formula & symmetry & case & expt. & functional & remark & result \\
\hline
SnSSe & I4$_1$md & +1% uniaxial deformation along [110] & SnSSe (alloy, P-3m1): band gap 1.59 eV (nanostructure, diffuse reflectance) & BLYP & - & calculated E$_g$ 0.7 eV \\
β-cristobalite SiO$_2$ & I-42d & +4.5% biaxial strain parallel to (110) & - & MACE-MPA-0 (machine-learned potential) & - & strain energy 17.08 meV/atom; avg. in-plane stress (+ = tension) 3.724 GPa \\
Hf$_3$TiCN$_3$ & Pm-3m & using the Hf$_3$ZrCN$_3$ cell parameters & - & OFR2 & - & calculated E$_g$ 0.0 eV \\
ScAlB$_4$ & Pmmm & - & - & SCAN & - & density of electronic states g(E) within roughly 0.4 eV on either side of the Fermi level 0.201 states/eV per atom \\
ZrSiO4 & I41/amd & -1% biaxial strain in the (110) plane & - & DFT-r2SCAN & - & perpendicular strain ε$_⊥$ along the (110) normal 1.195 % \\
Al$_4$BN$_5$ & R3m & - & - & DFT-r2SCAN & - & volume 10 Å³ per atom \\
EuIr3B2 & P6/mmm & - & - & DFT-PBEsol & - & elastic constant C$_{13}$ 164.9 GPa; elastic constant C$_{33}$ 442.4 GPa; elastic constant C$_{44}$ 139.0 GPa; largest on-site spin moment 6.656 μB; Poisson's ratio ν$_H$ in the Hill approximation 0.269; polycrystalline P-wave velocity 5.272 km/s \\
CsPbBiI$_6$ & P312 & - & - & DFT (LDA) & doubtful: it relaxed to a cell whose proportions differ from the given one's by over 8% & G$_H$ 2.68 GPa; modulus of elasticity (Hill average) 7.55 GPa; elastic constant C$_{11}$ 21.73 GPa; elastic constant C$_{12}$ 15.98 GPa; elastic constant C$_{13}$ 9.74 GPa \\
La2CdCu & Amm2 & - & - & DFT-HSE06 & - & calculated E$_g$ 0.0 eV \\
CaYPtGa & Amm2 & - & - & DFT-PBEsol & - & intrinsic resistivity at 300 K 58 μΩ cm \\
CuInCl$_4$ & I-4 & - & - & DFT-PBEsol & doubtful & low-frequency dielectric constant 6 \\
alpha-Sr$_2$CrO$_4$ & I4/mmm & - & - & DFT-r2SCAN & - & min. optical phonon freq. at Γ (imag. as negative) 129.7 cm-1 \\
NbPdGe & I4mm & - & - & DFT-r2SCAN & - & basal-plane ρλ 9.569 10⁻¹⁶ Ω m²; (ρλ)_c 27.40 10⁻¹⁶ Ω m² \\
CoCuSn$_2$ & I-4m2 & - & - & DFT-PBEsol & - & density of electronic states g(E) within roughly 0.2 eV on either side of the Fermi level 0.639 states/eV per atom; mean Fermi speed 4.017 10⁵ m/s; spin polarization around the Fermi energy -23.73 %; largest on-site spin moment 0.827 μB \\
MgZrZn & P4/nmm & +2.4% biaxial strain parallel to (001) & - & DFT-r2SCAN & - & calculated E$_g$ 0.0 eV \\
AsPO4 & Cmcm & - & - & DFT-HSE06 & - & calculated E$_g$ (direct) 5.663 eV; directionally averaged hole effective mass (harmonic mean) 0.708 m₀ \\